Formula	Symmetry	System	measured	Functional	Remark	Result
cubic monocalcium silicate perovskite	No. 221	-	CaSiO3 (wollastonite, P-1): static permittivity = 6.6 (ceramic, at 1 MHz)	DFT-PBEsol	-	static dielectric constant κ 21.0
NiSiGe	No. 31	-	-	DFT-HSE06	-	bulk modulus B 130 GPa
ordered Cd0.75Hg0.25S0.25Se0.25Te0.5	No. 8	-	-	DFT-HSE06	doubtful: it includes the strain energy of another functional's geometry	E_mix (ref. Cd4SSeTe2 and Hg4SSeTe2, both P-42m) 2.476 meV per atom
Sr2Al3GaS4Se4	Pm	-	-	DFT-PBEsol	-	static dielectric constant κ 9.4
Cu2Al	No. 225	-	-	DFT-HSE06	-	atomic volume 15.4 Å³/atom
CaBi2S3O	Cm	-	-	DFT (LDA)	-	lowest optical-branch frequency at the BZ center (negative for an imaginary mode) 45.65 cm^-1
ordered Sn0.2Si0.8	No. 12	-	-	PET-OMAD-S (machine-learned potential)	-	atomic volume 22.5 Å³/atom
hafnium orthosilicate	No. 141	+2% equibiaxial strain in (001)	unstrained HfSiO4 (I41/amd): volume = 10.73 Å³/atom (diffraction)	DFT-r2SCAN	-	atomic volume 11.1 Å³/atom
CaRu2Al3	No. 123	-	-	DFT-HSE06	-	lowest optical-branch frequency at the BZ center (negative for an imaginary mode) 99.53 cm^-1
delafossite CuGaO2	R-3m	+0.8% uniaxial strain along [0001]	unstrained CuGaO2 (rhombohedral delafossite, R-3m): highest zone-centre phonon = 729 cm⁻¹ (Raman spectroscopy)	DFT-PBEsol	without LO-TO splitting	ω_max(Γ) 693 cm^-1
gadolinium disilicate	No. 12	-	Gd2Si2O7 (P-1): volume = 12.29 Å³/atom (diffraction)	DFT-r2SCAN	-	atomic volume 13.5 Å³/atom
strontium zincate	No. 166	+1% equibiaxial strain in (10-10)	-	DFT-r2SCAN	-	lowest optical-branch frequency at the BZ center (negative for an imaginary mode) 117.2 cm^-1; orientationally averaged electronic relative permittivity ε_r,∞ 3.183; orientationally averaged refractive index in the long-wavelength limit 1.784